DFT results

Calculations on TaNb<sub>2</sub>Ru<sub>3</sub>Ni<sub>3</sub>Cu<sub>3</sub> in #2 with r2SCAN+rVV10 yield an electronic density of states near the Fermi level (within about 0.4 eV) of 0.363 states/eV per atom and an energy relative to the composition-weighted average of NbRuNiCu and TaRuNiCu in their Pmmm forms of 0.110 meV per atom. Calculations on MgHfAg<sub>4</sub> in #65 with DFT (PBEsol) yield an elastic Debye temperature θ<sub>D</sub> of 241.0 K. With DFT (PBEsol), we obtain for Mg<sub>2</sub>Si<sub>3</sub>GeO<sub>10</sub> in #2 a bulk modulus K of 166 GPa. With DFT (PBEsol), we obtain for MoSi2 in P4/mmm an electronic density of states near the Fermi level (within about 0.2 eV) of 0.623 states/eV per atom, a ħω_p (directional average) of 7.208 eV, a Drude ħω_p (ab-plane component) of 6.919 eV, an intraband plasma frequency ω<sub>p</sub> (E ∥ c) of 7.755 eV, an orientationally averaged ρλ figure of merit of 7.261 10⁻¹⁶ Ω m² and a ρλ perpendicular to the c-axis of 8.053 10⁻¹⁶ Ω m². With PET-OMat-S (machine-learned potential), we obtain for GeSn<sub>2</sub> in #156 (remark: without LO-TO splitting) a highest optical phonon frequency at Γ of 210 cm^-1. With rev-vdW-DF2, we obtain for gallium telluride in #166 (remark: doubtful: the gap is so narrow that the bands may be crossed or inverted) a computed E<sub>g</sub> (direct) of 0.378 eV. When GaTe (P63/mmc) is measured, the smallest direct gap is 1.45 eV (film, optical transmission). Calculations on Ca<sub>2</sub>Zn<sub>2</sub>AsS<sub>2</sub>Cl in #44 with WC (remark: doubtful: it relaxed to a cell whose proportions differ from the given one's by over 8%) yield a CBM effective mass of 0.30 m_e. With HSE12, we obtain for SnSi3Ge6 in Cm a mean atomic volume of 22.9 Å3/atom. Calculations on Sc<sub>2</sub>HfN in #71 with PET-OMAD-S (machine-learned potential) yield a mean atomic volume of 17.4 Å3/atom. Calculations on half-Heusler HfRhAs in F-43m with hybrid DFT (HSE06) yield a computed E<sub>g</sub> (direct) of 1.014 eV. Calculations on In<sub>4</sub>SbPBi<sub>2</sub> in #82 with DFT (PBEsol) yield a minimum optical phonon frequency ω<sub>min</sub> at the Γ point (imaginary modes negative) of 28.30 cm^-1. Calculations on In5AlP6 in P3m1 with r2SCAN+SOC yield a ΔH<sub>f</sub> of -0.42 eV per atom.